Calculated properties

We ran r2SCAN+rVV10 on K$_2$S$_5$Sn$_2$ (No. 15) and found that its total magnetic moment per atom is 0.00 Bohr magnetons per atom.
We ran DFT-PBE on HLaSe (No. 62) and found that its calculated smallest direct gap is 1.54 eV.
When NaPS$_3$ (No. 9) is calculated with DFT (r2SCAN), the volume per atom is 24.4 A^3/atom.
We ran DFT (r2SCAN) on As$_7$Lu$_2$Ni$_{12}$ (No. 174) and found that its occupied Ni d-state mismatch relative to copper is 0.82 eV.
When Bi$_2$IO$_4$Tl (No. 123) is calculated with an optimally tuned hybrid (PBE-based), the tuned fraction of short-range exact exchange is 36.1 % and the spatial spread of the Wannier orbital on which the hybrid functional is tuned is 2.81 Å².
We ran rev-vdW-DF2 on BaBrI (No. 156) and found that its total magnetic moment per atom is 0.00 Bohr magnetons per atom.
When Mn2ScTaO6 (R3) is calculated with DFT (r2SCAN), the volume per atom is 11.5 A^3/atom.
When CuSnTm (No. 186) is calculated with DFT-PBE, the formation energy per atom is -0.58 eV per atom.
When SeTe$_3$W$_2$ (No. 31) (no spin) is calculated with r2SCAN+rVV10, the volume per atom is 25.2 A^3/atom.
When LaCrO3 (#62) is calculated with r2SCAN+U, the density ρ is 6.73 g/cc and the energy relative to competing phases is -127 meV atom⁻¹. Experimentally, it has a density of 6.74 g/cm³ (perovskite).
When antiperovskite HgMn$_3$N (No. 221) is calculated with DFT (r2SCAN), the energy lowering from the most stable collinear to a non-collinear spin structure is 37.1 meV per magnetic atom, the non-collinear energy gain ΔE at fixed cell and atomic positions is 38.6 meV per magnetic atom, the stabilisation energy of the lowest-energy order found (collinear or non-collinear) with respect to the candidate's own magnetic order is 37.1 meV per magnetic atom, the angle between the nearest non-collinear spins is 108 degrees, the net magnetisation per magnetic atom with non-collinear spins allowed is 1.25 μB and the μ₀M (noncollinearity allowed) is 0.64 T.
When CdMgO$_6$V$_2$ (No. 11) is calculated with DFT (r2SCAN), the formation energy per atom is -2.45 eV per atom.
We ran hybrid DFT (HSE06) on CoO$_6$Pt$_3$ (No. 65) and found that its calculated smallest direct gap is 1.38 eV and its density ρ is 11.14 g/cc.
We ran DFT (r2SCAN) on LiBH4 (Cmc21) and found that its density ρ is 0.68 g/cc and its cohesive energy E$_c$ is 3.19 eV per atom. Measurements on LiBH4 (Pnma) find a density of 0.686 g/cm³.
We ran r2SCAN+U+rVV10 on Cl$_2$Mo (No. 12) and found that its volume per atom is 26.4 A^3/atom. When Cl2Mo (Cmce) is measured, the volume is 24.79 Å³/atom (diffraction).
We ran r2SCAN+U on Cr2O3F (P21) and found that its total magnetic moment per atom is 0.83 Bohr magnetons per atom.
When FeMoP (No. 62) is calculated with DFT (r2SCAN), the density ρ is 8.48 g/cc, the cohesive energy E$_c$ is 5.02 eV per atom and the Fermi-level density of states is 0.368 per eV per atom.
When RbFe(CO3)2 (R-3) is calculated with DFT (r2SCAN), the total magnetic moment per atom is 0.00 Bohr magnetons per atom.
When matlockite-type ClEuO is calculated with DFT (r2SCAN), the formation energy per atom is -2.89 eV per atom. Experimentally, it has a formation enthalpy of -903.4 kJ/mol (solution calorimetry in 1.000 N HCl).
When AgKTe$_4$Y (No. 129) is calculated with r2SCAN+rVV10, the formation energy per atom is -0.95 eV per atom.
We ran DFT (r2SCAN) on trirutile NiO$_6$Ta$_2$ and found that its total magnetic moment per atom is 0.00 Bohr magnetons per atom.
We ran DD-r2SCANH with spin-orbit coupling on CoH$_5$Sr$_2$ (No. 107) and found that its calculated energy gap is 1.01 eV.
We ran DFT (r2SCAN) on GdCu4In (F-43m) and found that its largest site-resolved magnetic moment is 7.06 μB, its μ_0M_s is 0.00 T, its modulus of the electron spin polarization P(E$_F$) is 0.0 % and its FM stabilisation energy against the most favourable competing order is -6 meV per magnetic atom. Experimentally, it has an ordered moment of 6.9 μB (for Gd, 2 K, hot-neutron powder diffraction).
When Br$_4$N$_2$SrZr$_2$ (No. 11) is calculated with hybrid DFT (HSE06), the calculated smallest direct gap is 2.76 eV.